First-principles data

Task: estimate the PBE result for tetragonal lead iodide (PbI2) (I4/mmm, #139).
Answer: total magnetic moment per atom 0.00 μ_B/atom

Task: estimate the PBE result for monoclinic iron hafnium oxide (Fe2Hf5O13) (C2/m, #12).
Answer: calculated density 7.25 g/cm^3 and E_coh per atom 6.95 eV atom⁻¹

Q: What does r2SCAN give for hexagonal barium calcium ruthenium oxide (Ba3CaRu2O9) (P6_3/mmc, #194)?
A: The calculated density is 6.01 g/cm^3 and the E_coh per atom is 5.47 eV atom⁻¹.

Task: estimate the r2SCAN result for BeB7 (Ima2).
Answer: calculated density 2.35 g/cm^3, energy relative to competing phases 12 meV per atom and E_coh per atom 5.97 eV atom⁻¹

Q: What does PBEsol give for tetragonal yttrium thorium iron germanide (YThFe4Ge4) (P4/mmm, #123)?
A: The electron-phonon-coupling-weighted log-average phonon energy is 16.1 meV and the λep⟨(ħω)²⟩ is 109 meV².

Q: What does r²SCAN+D4 give for orthorhombic SOCl2 (Pnma, #62)?
A: The atomic volume is 23.6 Å^3/atom.

Task: estimate the r²SCAN+rVV10 result for monoclinic (C2H8N)2(Br2)Cl2 (C2/m, #12).
Answer: calculated minimum direct energy gap 2.81 eV

Q: What does r2SCAN give for hexagonal intermetallic Mg7Zn6 (P6/mmm, #191)?
A: The calculated density is 3.95 g/cm^3, the energy relative to competing phases is 59 meV per atom, the E_coh per atom is 1.66 eV atom⁻¹ and the total density of states (TDOS) at EF is 0.27 per eV per atom.

Task: estimate the PBE result for triclinic Na2S2O7 (P1, #1).
Answer: atomic volume 14.1 Å^3/atom
Measurements on Na2S2O7 (P-1) find a volume of 12.47 Å³/atom (diffraction).

Task: estimate the HSEsol result for tetragonal TiCs2I2Br4 (I4/mmm, #139).
Answer: calculated minimum direct energy gap 2.21 eV, calculated band gap with SOC 1.92 eV, calculated density 4.49 g/cm^3 and energy relative to competing phases 5 meV per atom
Experiment gives TiCs2I2Br4 (phase not stated) a band gap of 1.38 eV.

Task: estimate the r²SCAN+rVV10 result for monoclinic TlCsP2S6 (C2, #5).
Answer: calculated density 3.69 g/cm^3 and E_coh per atom 3.49 eV atom⁻¹

Q: What does r2SCAN give for tetragonal intermetallic SrAu2Ga2 (P4/nmm, #129)?
A: The formation energy per atom is -0.64 eV atom⁻¹.

Task: estimate the r2SCAN result for Cu2N2ICl (Pmn21).
Answer: formation energy per atom -0.26 eV atom⁻¹

Task: estimate the r²SCAN+D4 result for monoclinic Pt5Te2Cl8 (C2/m, #12).
Answer: atomic volume 24.7 Å^3/atom

Task: estimate the r2SCAN result for monoclinic ZnP2O6 (C2, #5).
Answer: formation energy per atom -2.20 eV atom⁻¹
In the lab, ZnP2O6 (phase not stated) shows a formation enthalpy of -497.9 kcal/mol, or -2.399 eV/atom (single crystal, 298.15 K).

Q: What does derived from the RPA on formation and cohesion (on PBEsol's orbitals) give for monoclinic vanadium phosphide (VP2) (C2/m, #12)?
A: The RPA formation energy of the compound per P atom is -0.96 eV.

Task: estimate the r²SCAN+U result for orthorhombic FePb2SbO6 (Amm2, #38).
Answer: total magnetic moment per atom 0.00 μ_B/atom

Task: estimate the HSE06 result for monoclinic lutetium tantalum oxide (LuTaO4) (P2/c, #13).
Answer: calculated minimum direct energy gap 6.17 eV, calculated density 9.41 g/cm^3 and energy relative to competing phases -60 meV per atom
Experimentally, LuTaO4 (phase not stated) has a density of 9.75 g/cm³.

Task: estimate the PBEsol result for monoclinic nickel vanadium sulfide (NiV4S8) (C2/m, #12) (remark: the magnetic order is undecided).
Answer: largest site-resolved magnetic moment 0.37 μB, μ0M 0.08 T, magnitude of the spin polarisation of the Fermi-level density of states 9 % and energy of the lowest non-ferromagnetic order relative to the ferromagnetic state 3 meV per magnetic atom

Task: estimate the r²SCAN+U (U by linear response) result for orthorhombic silver cobalt selenide (Ag2CoSe2) (Ibam, #72) (element: Co).
Answer: r²SCAN+U bandgap Eg (U from r²SCAN linear response, no V) 0.39 eV

Q: What does r2SCAN give for tetragonal Mn2La2O3Se2 (I4/mmm, #139)?
A: The atomic volume is 18.0 Å^3/atom.

Q: What does r2SCAN give for orthorhombic barium copper chromium sulfide (BaCuCrS3) (Cmcm, #63)?
A: The total magnetic moment per atom is 0.50 μ_B/atom.

Q: What does r2SCAN give for orthorhombic Mg2PO4Cl (Pna2_1, #33)?
A: The calculated bandgap energy is 6.03 eV.

Task: estimate the r2SCAN result for cubic intermetallic Ta3Os (Fm-3m, #225).
Answer: total magnetic moment per atom 0.00 μ_B/atom

Task: estimate the r2SCAN result for triclinic copper nickel oxide (Cu5Ni2O7) (P1, #1).
Answer: total magnetic moment per atom 0.00 μ_B/atom

Q: What does r2SCAN give for tetragonal Li3SbS4 (P-42m, #111)?
A: The calculated minimum direct energy gap is 1.22 eV.

Task: estimate the the RPA on formation and cohesion (on PBEsol's orbitals) result for orthorhombic YLaO3 (Pnma, #62).
Answer: random-phase-approximation (RPA) formation energy -3.70 eV atom⁻¹

Task: estimate the r2SCAN result for hexagonal barium ruthenium germanide (BaRu2Ge2) (P6_222, #180).
Answer: formation energy per atom -0.52 eV atom⁻¹

Q: What does r2SCAN give for monoclinic lead titanium technetium oxide (Pb2TiTcO6) (Pc, #7)?
A: The atomic volume is 12.6 Å^3/atom.

Task: estimate the PBE result for LiMnF4 (P21/c).
Answer: total magnetic moment per atom 0.67 μ_B/atom

Q: What does PBE give for tetragonal cesium thallium fluoride (CsTl4F5) (I4/mmm, #139)?
A: The formation energy per atom is -1.88 eV atom⁻¹.

Q: What does PBE give for tetragonal barium iridium boride (BaIr2B2) (I4/mmm, #139)?
A: The total magnetic moment per atom is 0.00 μ_B/atom.